AgAs₃Cu₄S₄ (Pm), +0.75% biaxial strain in the (001) plane by DFT-PBE → density of states within about 0.4 eV of the Fermi level 0.331 states/eV per atom, energy relative to the unstrained cell 0.586 meV/atom, mean in-plane stress, positive in tension 0.640 GPa
GeNi₆Pt₂Si₇ (Pm), at 5 GPa by DFT-PBEsol → calculated band gap 0.00 eV
C₂SiTa (P6₃mc) by PW91 → formation energy 0.06 eV per atom
rutile germanium(IV) oxide (P4₂/mnm), at 16 GPa by DFT-PBE → lowest optical phonon at the zone centre (negative if imaginary) 116.6 cm⁻¹, mean electronic relative permittivity 4.219, long-wavelength refractive index (mean over directions) 2.054, birefringence (extraordinary less ordinary index) 0.080; vs lab value: GeO2 (P42/mnm) at ambient pressure: electronic permittivity 4.1 (in the basal plane); GeO2 (hexagonal, P3121) at ambient pressure: size of the birefringence 0.04; GeO2 (tetragonal, rutile, P42/mnm) at ambient pressure: refractive index 2.05
C₉Si₆Sn (P3m1) by PET-MAD-S 1.6 (machine-learned potential) → shear modulus (Hill average) 44.28 GPa, Young's modulus (Hill average) 122.0 GPa, elastic constant C11 304.4 GPa, elastic constant C12 107.7 GPa, elastic constant C13 95.81 GPa, elastic constant C33 293.9 GPa
Pt₂Se₆Sn, two-dimensional structure by DFT-r2SCAN → electron affinity 4.49 eV
As₃Ga₂In (I4̄m2), +0.8% biaxial strain in the (001) plane by CHGNet 0.3.0 (machine-learned potential) (remark: without LO-TO splitting) → highest zone-center phonon 180 cm⁻¹
thortveitite-type indium pyrosilicate by DFT-PBE → electron effective mass 0.35 electron masses
Na₂NbO₆Ta (R3̄) by DFT (LDA) → formation energy -2.94 eV per atom
BaCd₂P₂ (P3̄m1), +1% biaxial strain in the (11-20) plane by DFT-PBE (remark: doubtful) → static dielectric constant 25.3
body-centered cubic palladium by EAM (force field) → energy relative to the fcc structure 25.81 meV/atom
PbPdRuZn (P4mm) by PET-MAD-S 1.6 (machine-learned potential) → lowest optical phonon at the zone centre (negative if imaginary) 80.12 cm⁻¹